{"formula": "In2Ga2SSe3", "sg": "Pm", "case": "-2.4% biaxial strain in the (001) plane", "xc": "PET-OMAD-S+D3(BJ) (machine-learned potential)", "average volume per atom [Å^3/atom]": 23.5}
{"formula": "MgHg2SSe2", "sg": "P3m1", "xc": "DFT (PBEsol)", "average volume per atom [Å^3/atom]": 21.3}
{"formula": "GaAl5B2N8", "sg": "P3m1", "xc": "PET-OMat-S (machine-learned potential)", "average volume per atom [Å^3/atom]": 9.7}
{"formula": "UFe5Si3", "sg": "P4/mmm", "xc": "PET-OMat-S (machine-learned potential)", "average volume per atom [Å^3/atom]": 12.9}
{"formula": "CaRhN", "sg": "P42/mmc", "xc": "SevenNet-l3i5 (machine-learned potential)", "average volume per atom [Å^3/atom]": 16.1}
{"formula": "CsNa2As", "sg": "Fm-3m", "xc": "DFT (PBEsol)", "average volume per atom [Å^3/atom]": 28.1}
{"formula": "C6H2Cl2O4", "sg": "P21/c", "case": "at 6 GPa", "xc": "HSE06+D3(BJ)", "average volume per atom [Å^3/atom]": 10.1, "expt.": "C6H2Cl2O4 (P21/c) at ambient pressure: volume = 12.31 Å³/atom (100 K, diffraction)"}
{"formula": "MnB2", "sg": "Pmmn", "xc": "optPBE-vdW", "average volume per atom [Å^3/atom]": 7.9, "expt.": "MnB2 (P6/mmm): volume = 7.92 Å³/atom (diffraction)"}
{"formula": "KSnAs", "sg": "P63mc", "case": "+1% biaxial strain in the (10-10) plane", "xc": "DFT (PBEsol)", "average volume per atom [Å^3/atom]": 31.4, "expt.": "unstrained KSnAs (P63mc): volume = 31.21 Å³/atom (diffraction)"}
{"formula": "Cd6Se5S", "sg": "P-62m", "xc": "DFT (PBEsol)", "average volume per atom [Å^3/atom]": 22.3}
{"formula": "Rb3NaAu2Bi2", "sg": "Pm", "xc": "DFT (r2SCAN)", "average volume per atom [Å^3/atom]": 36.6}
{"formula": "Hg2Tl4SeTe", "sg": "P2/m", "xc": "DFT (PBEsol)", "average volume per atom [Å^3/atom]": 30.4}
{"formula": "Ba2IrHgN", "sg": "P4/mmm", "xc": "DFT (r2SCAN)", "average volume per atom [Å^3/atom]": 26.0}
{"formula": "Ta2Mo5", "sg": "C2/m", "xc": "OFR2", "average volume per atom [Å^3/atom]": 16.0}
{"formula": "CO2", "sg": "Pbcn", "xc": "PET-OMAD-S+D3(BJ) (machine-learned potential)", "average volume per atom [Å^3/atom]": 15.0, "expt.": "CO2 (Pa-3): volume = 14.82 Å³/atom (150 K, diffraction)"}
{"formula": "In5GaAs6", "sg": "P3m1", "xc": "PET-OMAD-S (machine-learned potential)", "average volume per atom [Å^3/atom]": 27.4}
{"formula": "C10F8", "sg": "P21/c", "case": "+0.8% uniaxial strain along [010]", "xc": "HSE06+D3(BJ)", "average volume per atom [Å^3/atom]": 12.8, "expt.": "unstrained C10F8 (P21/c): volume = 11.76 Å³/atom (100 K, diffraction)"}
{"formula": "La4SnPbO10", "sg": "P2/m", "case": "+4.5% uniaxial strain along [010]", "xc": "hybrid DFT (HSE06)", "average volume per atom [Å^3/atom]": 14.0}
{"formula": "ZrIrNiSn", "sg": "R3m", "xc": "DFT (r2SCAN)", "average volume per atom [Å^3/atom]": 16.6}
{"formula": "cubic perovskite TlNiF3", "sg": "Pm-3m", "xc": "DFT (r2SCAN)", "remark": "not the ground state", "average volume per atom [Å^3/atom]": 13.7}
{"formula": "C48H26N20", "sg": "P-1", "case": "at 3 GPa", "xc": "rVV10", "average volume per atom [Å^3/atom]": 9.3, "expt.": "C48H26N20 (P-1) at ambient pressure: volume = 10.90 Å³/atom (200 K, diffraction)"}
{"formula": "SnGeSe2", "sg": "R-3m", "case": "+2% uniaxial strain along [11-20]", "xc": "PET-OMat-S (machine-learned potential)", "average volume per atom [Å^3/atom]": 25.3}
{"formula": "NbPtS2Se2", "sg": "Pm", "xc": "r2SCAN+D3(BJ)", "average volume per atom [Å^3/atom]": 20.6}
{"formula": "Ta2Co2Ag", "sg": "P4/mbm", "xc": "DFT (LDA)", "average volume per atom [Å^3/atom]": 14.0}